Simulation summary

Cd2ZnS2Te (Cm), V_Zn× center, 36-atom cell; HSE06 (remark: doubtful: the k-mesh, or the interpolation on it, may be too coarse); calculated maximum bandgap in the neighbourhood of the Fermi energy: 1.087 eV; total magnetization of the cell: 0.000 μB; maximum spin magnetic moment on a single atom: 0.261 μB
Cd2Zn3O5 (R-3m), Mg substituting for Zn (site 1 of 2), 1 in 12; r2SCAN+rVV10; calculated maximum bandgap in the neighbourhood of the Fermi energy: 0.768 eV; calculated ε(lowest unoccupied) − ε(highest occupied): 0.768 eV [measured: Cd0.4Zn0.6O (alloy, wurtzite, P63mc): optical gap 2.95 eV (direct, electrodeposited polycrystalline film, optical transmission)]
Cu3NbSe3Te (R3m); rVV10; calculated maximum bandgap in the neighbourhood of the Fermi energy: 1.141 eV; calculated ε(lowest unoccupied) − ε(highest occupied): 1.141 eV
MgCd2ZnO4 (Cm), La substituting for Mg (site 1 of 2), 1 in 4; r2SCAN; calculated maximum bandgap in the neighbourhood of the Fermi energy: 0.971 eV; calculated ε(lowest unoccupied) − ε(highest occupied): 0.000 eV
Cu2HgSnS3Se (Cm), I substituting for Se, 1 in 4; HSE06; calculated maximum bandgap in the neighbourhood of the Fermi energy: 0.445 eV; calculated ε(lowest unoccupied) − ε(highest occupied): 0.000 eV
α-Cu3V2O8 (P-1), Si substituting for V, 1 in 4; HSE06 (remark: doubtful); calculated maximum bandgap in the neighbourhood of the Fermi energy: 1.821 eV [measured: undoped Cu3V2O8 (P-1): band gap 2.18 eV (powder, diffuse reflectance)]
Zn3S2Te (Imm2), Te_S× center, 30-atom cell; HSE06; calculated maximum bandgap in the neighbourhood of the Fermi energy: 2.290 eV; calculated ε(lowest unoccupied) − ε(highest occupied): 2.290 eV
HfGeO4 (C2/c), In_Hf center, 1 in 4; DD-PBE0 (remark: doubtful: a hybrid seldom loses a moment, so this one has probably kept a false state from its start); calculated maximum bandgap in the neighbourhood of the Fermi energy: 5.218 eV; calculated ε(lowest unoccupied) − ε(highest occupied): 0.000 eV; total magnetization of the cell: 0.000 μB; maximum spin magnetic moment on a single atom: 0.000 μB
ordered InP0.625As0.375 (Cm); r2SCAN+rVV10; calculated maximum bandgap in the neighbourhood of the Fermi energy: 0.675 eV; calculated ε(lowest unoccupied) − ε(highest occupied): 0.675 eV
Zn7S4Te3 (R3m), Cu_i× center, 42-atom cell; r2SCAN (remark: doubtful: the moment doesn't fit the electron count, so bands are partly filled on this k-mesh); calculated maximum bandgap in the neighbourhood of the Fermi energy: 0.717 eV; calculated ε(lowest unoccupied) − ε(highest occupied): 0.000 eV
CsRbAuP (cesium rubidium gold phosphide) (P2_1/m), V_Rb× center, 32-atom cell; DD-r2SCANH; calculated maximum bandgap in the neighbourhood of the Fermi energy: 1.194 eV; maximum spin magnetic moment on a single atom: 0.109 μB
monazite-type BiPO4 (P2_1/c); LC-ωPBE; calculated maximum bandgap in the neighbourhood of the Fermi energy: 10.80 eV; calculated ε(lowest unoccupied) − ε(highest occupied): 10.80 eV [measured: band gap 4.49 eV (powder, diffuse reflectance)]
BaAgF5 (P-1); rMS-RPBEl; calculated maximum bandgap in the neighbourhood of the Fermi energy: 4.776 eV; calculated ε(lowest unoccupied) − ε(highest occupied): 1.647 eV
wurtzite CdS, Ni_Cd center, 1 in 18; r2SCAN0 (remark: doubtful); calculated maximum bandgap in the neighbourhood of the Fermi energy: 3.073 eV; calculated ε(lowest unoccupied) − ε(highest occupied): 3.073 eV [measured: undoped CdS (wurtzite, P63mc): band gap 2.58 eV (exciton reflectance)]
monoclinic CaGe2O5, Mg_Ge center (6-fold site), 1 in 8; HSE06 (remark: doubtful: the cells may differ in a second way, such as a distortion that only some of them made, so their differences needn't come from the stated change); calculated maximum bandgap in the neighbourhood of the Fermi energy: 2.620 eV
V4Co5Sb5 (vanadium cobalt antimonide) (I-4), Zr_V center, 1 in 8; HSE06; calculated maximum bandgap in the neighbourhood of the Fermi energy: 1.215 eV; calculated ε(lowest unoccupied) − ε(highest occupied): 0.000 eV
HP2-SiS2 (P2_1/c); BLYP+D3; calculated maximum bandgap in the neighbourhood of the Fermi energy: 2.807 eV; calculated ε(lowest unoccupied) − ε(highest occupied): 2.807 eV
K2NaInAs2 (potassium sodium indium arsenide) (C2/c), Ge_As center, 1 in 8; GW (G0W0@r2SCAN); calculated maximum bandgap in the neighbourhood of the Fermi energy: 0.798 eV; calculated ε(lowest unoccupied) − ε(highest occupied): 0.798 eV
TiSnPtS6 (titanium tin platinum sulfide) (Cm), V_S× center (next to 2 Pt and 1 Ti), 27-atom cell; LDA; calculated maximum bandgap in the neighbourhood of the Fermi energy: 0.459 eV; calculated ε(lowest unoccupied) − ε(highest occupied): 0.459 eV
ordered Cd0.25Zn0.75Se (P-4m2), Sb_Zn center (site 1 of 2), 16.7% Sb; SCAN; calculated maximum bandgap in the neighbourhood of the Fermi energy: 0.755 eV; calculated ε(lowest unoccupied) − ε(highest occupied): 0.000 eV [measured: Cd0.25Zn0.75Se (alloy, F-43m): band gap 2.46 eV (film, 15 K, photoluminescence)]
Zn2GeSiN4 (I-42m), neutral Si-on-Ge antisite, 40-atom cell; WC; calculated maximum bandgap in the neighbourhood of the Fermi energy: 1.883 eV; calculated ε(lowest unoccupied) − ε(highest occupied): 1.883 eV
VNbW2O10 (vanadium niobium tungsten oxide) (P4mm), v_O× center (next to 1 Nb and 1 W), 28-atom cell; r2SCAN; calculated maximum bandgap in the neighbourhood of the Fermi energy: 1.856 eV; calculated ε(lowest unoccupied) − ε(highest occupied): 0.094 eV
MoSeTe (P6_3mc), V_Te× center, 24-atom cell; HSE06; calculated maximum bandgap in the neighbourhood of the Fermi energy: 0.647 eV; calculated ε(lowest unoccupied) − ε(highest occupied): 0.647 eV
brownmillerite Sr2In2O5 (Ima2), Mn_In center (6-fold site), 1 in 8; HSE06; calculated maximum bandgap in the neighbourhood of the Fermi energy: 2.552 eV; calculated ε(lowest unoccupied) − ε(highest occupied): 2.552 eV; total magnetization of the cell: 4 μB; maximum spin magnetic moment on a single atom: 3.489 μB
Zr2PtS6 (zirconium platinum sulfide) (P-3m1), Bi_Pt center, 1 in 4; HSE06+D3(BJ); calculated maximum bandgap in the neighbourhood of the Fermi energy: 0.712 eV; calculated ε(lowest unoccupied) − ε(highest occupied): 0.000 eV
TaO2F (Imma), Nb_Ta center, 1 in 8; HSE06; calculated maximum bandgap in the neighbourhood of the Fermi energy: 3.994 eV; calculated ε(lowest unoccupied) − ε(highest occupied): 3.994 eV [measured: undoped TaO2F (perovskite-type with empty A site, Pm-3m): band gap 4.1 eV (powder, diffuse reflectance)]
CuAlCl4 (copper aluminum chloride) (I-4), Ge_Al center, 1 in 5; PBEsol; calculated maximum bandgap in the neighbourhood of the Fermi energy: 2.454 eV; calculated ε(lowest unoccupied) − ε(highest occupied): 0.166 eV [measured: undoped CuAlCl4 (P-42c): optical gap 4.3 eV (powder, diffuse reflectance edge)]
Ba2Bi2Se5 (barium bismuth selenide) (P-3m1); r2SCAN; calculated maximum bandgap in the neighbourhood of the Fermi energy: 0.792 eV; calculated ε(lowest unoccupied) − ε(highest occupied): 0.792 eV
AuInCr4S8 (gold indium chromium sulfide) (F-43m); HISS; calculated maximum bandgap in the neighbourhood of the Fermi energy: 1.360 eV; calculated ε(lowest unoccupied) − ε(highest occupied): 1.360 eV; maximum spin magnetic moment on a single atom: 3.018 μB
ordered YSc2.5In0.5N4 (P4/mmm); DD-r2SCANH; calculated maximum bandgap in the neighbourhood of the Fermi energy: 1.292 eV; calculated ε(lowest unoccupied) − ε(highest occupied): 1.292 eV
ordered Cd0.4Zn0.6S0.6Se0.4 (Cm), Cd_Zn× center (site 1 of 3), 30-atom cell; r2SCAN; calculated maximum bandgap in the neighbourhood of the Fermi energy: 1.210 eV; calculated ε(lowest unoccupied) − ε(highest occupied): 1.210 eV
HgGaAlS3Se (P1), Tl_Hg center, 1 in 5; HSE06; calculated maximum bandgap in the neighbourhood of the Fermi energy: 1.277 eV; calculated ε(lowest unoccupied) − ε(highest occupied): 0.438 eV; total magnetization of the cell: 1 μB; maximum spin magnetic moment on a single atom: 0.220 μB